First-principles data

ZnCdHg2S4 in Pm, No. 6 ((2,2) superlattice) was studied in PBEsol (remark: doubtful: the gap is so narrow that the bands may be inverted), where its conduction-band effective mass equals 0.05 m_0.

Hf2Ti2CN in I-4m2 (1 + 1 superlattice) was studied in PET-OMAD-S (machine-learned potential), where its C44 equals 89.24 GPa and its maximum zone-centre phonon frequency ω_max of the modelled cell equals 725.5 cm-1.

Within PBEsol, Ni3Sn2Sb2 in Cm, No. 8 is found to have a ΔE_f of -0.26 eV per atom.

Si3Ge3Sn2 in Pm (1 + 1 superlattice) was studied in PBEsol, where its electronic density of states near the Fermi level (within about 0.4 eV) equals 0.120 states/eV per atom.

Within PBEsol, InGaSb2 in P3m1, No. 156 is found to have a ΔE_f of -0.06 eV per atom.

Within LDA, a 2D sheet of gallium monoselenide (bilayer, parallel stacking, Se above a hollow site) is found to have an ionization potential (IP) of 5.67 eV.

Within LAK, AgCu2Sn in P3m1, No. 156 (remark: doubtful: it includes the strain energy of another functional's geometry) is found to have a ΔE_f of 0.36 eV per atom.

Within PBEsol, MnCoPt2Pd2Ni2 in Pmmm, No. 47 ((2,2) superlattice) is found to have an average distance from Co to its 12 nearest neighbors of 2.628 Å.

NiSn in P63/mmc was studied in MACE-MPA-0 (machine-learned potential), where its average volume per atom equals 17.7 A^3/atom. Experiment gives it a volume of 18.18 Å³/atom (diffraction).

Within HSE06, a 2D sheet of dibismuth triselenide (180°-twisted bilayer, Se-on-Bi stacking) is found to have a calculated electronic band gap of 0.97 eV.

Within LDA, VSnS4 in P-3m1, No. 164 is found to have an electronic density of states near the Fermi level (within about 0.4 eV) of 0.457 states/eV per atom, a spin polarization near E_F of 54.06 % and a max. atomic spin moment m_s of 0.965 μB.

Cd2ZnHgS2Se2 in R3m, No. 160 ((1,1) superlattice) was studied in Stillinger-Weber (force field), where its average volume per atom equals 25.1 A^3/atom.

A 2D sheet of indium(II) telluride (parallel-stacked bilayer, Te on top of Te) was studied in PBE+D3(BJ), where its cell parameter a equals 4.289 Å, its average distance from each atom to its closest neighbor equals 2.815 Å, its z_max − z_min of the atomic positions equals 15.24 Å and its centre-to-centre interlayer spacing equals 9.636 Å.

Hf2Zr2H7O in Cmm2, No. 35 ((1,1) superlattice) was studied in SevenNet-l3i5 (machine-learned potential), where its maximum zone-centre phonon frequency ω_max of the modelled cell equals 1456 cm-1.

NbMoS4 in P-6m2, No. 187 was studied in PBE+D3(BJ), where its cell parameter a equals 3.223 Å, its lattice constant c equals 11.95 Å, its ρ equals 4.898 g/cc, its average distance from each atom to its closest neighbor equals 2.432 Å and its average distance from S to its 3 nearest neighbors equals 2.432 Å.

Within SevenNet-0 (machine-learned potential), La2ScAlO6 in P4/mmm, No. 123 ((2,2) superlattice) is found to have an average volume per atom of 12.3 A^3/atom.